orthorhombic W2C [No. 62] by r²SCAN → volume 12.5 Å³/atom
hexagonal Sn2GeN [No. 194] by MACE-MPA-0 (machine-learned potential) → volume 19.4 Å³/atom
tetragonal Sr2PtCoSi2 [No. 115], +1.6% biaxial strain in the (001) plane by OFR2 → volume 23.3 Å³/atom
rhombohedral Mn2Fe2Ni3 [No. 160] by GGA-PBEsol → volume 10.3 Å³/atom
Pt2NiAgCo8 [P2/m], +2% uniaxial strain along [010] by PET-OMat-S (machine-learned potential) → volume 12.4 Å³/atom
triclinic Ba2Cu2Cd2Te5 [No. 1], P1 order with 56% unlike pairs by GGA-PBEsol → volume 30.3 Å³/atom
trigonal Ca2PdAu3In2 [No. 156], -1% biaxial strain in the (0001) plane by r²SCAN → volume 21.6 Å³/atom
orthorhombic ScAlTe3 [No. 36] by rev-vdW-DF2 → volume 31.2 Å³/atom
scheelite-type ZrGeO4 by HSE06 → volume 10.4 Å³/atom; vs experiment: volume 10.41 Å³/atom (diffraction)
Zr3V2C3N2 [I4/mmm] by GGA-PBEsol → volume 11.0 Å³/atom
Si4Se5S [C2/m] by GGA-PBEsol → volume 19.9 Å³/atom
tetragonal Cs2USe4 [No. 139] by HSE06 → volume 37.9 Å³/atom